Simulation summary

crystal	space group	system	method	volume [Å³/atom]	experiment
ThMnSbN	P4/nmm, no. 129	-	r2SCAN+rVV10	21.0	-
NiCrF6	R-3, no. 148	-	DFT (PBE)	12.2	-
Tl4ZrO4	P42/m	-	r2SCAN+rVV10	20.1	-
Ba2HgGe	Fm-3m, no. 225	-	r2SCAN+rVV10	33.5	-
CaMgZnBi2	P3m1, no. 156	-	DFT (r2SCAN)	28.6	-
CsTl4Br3Cl2	R-3m, no. 166	-	DFT (r2SCAN)	37.5	-
Ni5PtAl4	R-3m, no. 166	non-spin-polarized	DFT (r2SCAN)	12.0	-
CsIF6	Fm-3m, no. 225	-	DFT (PBE)	32.3	-
Cs6Pr4Te9	P2/m	-	DFT (PBE)	47.0	-
spinel CdCr2S4	Fd-3m, no. 227	-	DFT (PBE)	19.6	volume = 19.05 Å³/atom (diffraction)
NaMgAlF6	R3, no. 146	-	DFT (r2SCAN)	11.5	-
SiH2Br2	P2_1/m, no. 11	-	r2SCAN+D4	25.1	-